| formula | space group | case | method | remark | result | experimental value |
|---|---|---|---|---|---|---|
| δ′-NbN | P63/mmc | - | r2SCAN | - | density of states within about 0.2 eV of the Fermi energy 0.180 states/eV per atom; average Fermi velocity 4.548 10⁵ m/s | - |
| hafnium zirconium vanadium selenide (HfZrVSe₆) | - | atomically thin sheet, biaxial in-plane strain ε = +1% | LDA | - | density of states within about 0.2 eV of the Fermi energy 0.692 states/eV per atom; spin polarisation in the vicinity of the Fermi level 38.99 %; maximum atom-resolved spin moment 1.603 μB | - |
| NbSF₂ | P4/mmm, No. 123 | -1.5% (001) biaxial strain | PBE | - | density of states within about 0.2 eV of the Fermi energy 0.434 states/eV per atom; average Fermi velocity 5.229 10⁵ m/s | - |
| ScCu₂ intermetallic | I4/mmm, No. 139 | under 5 GPa pressure | PBEsol | - | density of states within about 0.2 eV of the Fermi energy 0.378 states/eV per atom; average Fermi velocity 5.069 10⁵ m/s; melting point 1254 K | ScCu2 (I4/mmm) at ambient pressure: melting point = 1263 K |
| TiSTe | - | sheet, -1.5% uniaxial strain in its plane, at right angles to a shortest lattice vector | revPBE | - | density of states within about 0.2 eV of the Fermi energy 0.317 states/eV per atom; strain energy per atom 1.637 meV per atom; 2D uniaxial stress σ (positive in tension) -0.857 N/m | - |
| HfMoN2 | P-6m2 | -2% biaxial strain in the (0001) plane | PBE | - | density of states within about 0.2 eV of the Fermi energy 0.576 states/eV per atom; strain energy per atom 13.21 meV per atom; mean biaxial stress (tension positive) -9.855 GPa | - |
| tin carbide (Sn₂C₃) | R3m, No. 160 | - | rev-vdW-DF2 | - | density of states within about 0.2 eV of the Fermi energy 0.204 states/eV per atom | - |
| Cr3Si-type V₃Pt | - | - | PBEsol | - | density of states within about 0.2 eV of the Fermi energy 1.340 states/eV per atom | - |
| TiGeSi | Fdd2, No. 43 | +0.5% [010] uniaxial strain | PBE | - | density of states within about 0.2 eV of the Fermi energy 0.364 states/eV per atom | - |
| cubic PrO₂ | - | under 8 GPa pressure | r2SCAN | - | density of states within about 0.2 eV of the Fermi energy 1.533 states/eV per atom; average Fermi velocity 0.904 10⁵ m/s; spin polarisation in the vicinity of the Fermi level 100 %; maximum atom-resolved spin moment 1.210 μB | PrO2 (Fm-3m) at ambient pressure: ordered moment = 0.6 μB (for Pr, low temperature, approximate value) |
| ReTcO6 | P4/mmm | - | LAK | - | density of states within about 0.2 eV of the Fermi energy 0.252 states/eV per atom | - |
| yttrium iron silicide (YFe₂Si₂) | I4/mmm, No. 139 | - | r2SCAN | - | density of states within about 0.2 eV of the Fermi energy 0.819 states/eV per atom | - |
| BAl₂As₂Sb | P3m1, No. 156 | - | SCAN | - | density of states within about 0.2 eV of the Fermi energy 0.078 states/eV per atom | - |
| AuCu₃ intermetallic | Pm-3m, No. 221 | fixed AuAg₃ cell | PBEsol | - | density of states within about 0.2 eV of the Fermi energy 0.339 states/eV per atom; G_VRH 14.89 GPa; Hill Young's modulus EH 37.26 GPa; elastic tensor component C11 40.90 GPa; elastic tensor component C12 16.95 GPa; elastic tensor component C44 17.23 GPa | unstrained AuCu3 (fcc, Fm-3m): Young's modulus = 114.74 GPa (polycrystal) |
| WVSeTe₃ | P3m1, No. 156 | +1.2% (0001) biaxial strain | rev-vdW-DF2 | doubtful | density of states within about 0.2 eV of the Fermi energy 0.247 states/eV per atom; spin polarisation in the vicinity of the Fermi level -22.47 % | - |
| titanium platinum silicide (Ti₃PtSi₄) | Pm, No. 6 | -3% [001] uniaxial strain | PBE | - | density of states within about 0.2 eV of the Fermi energy 0.637 states/eV per atom | - |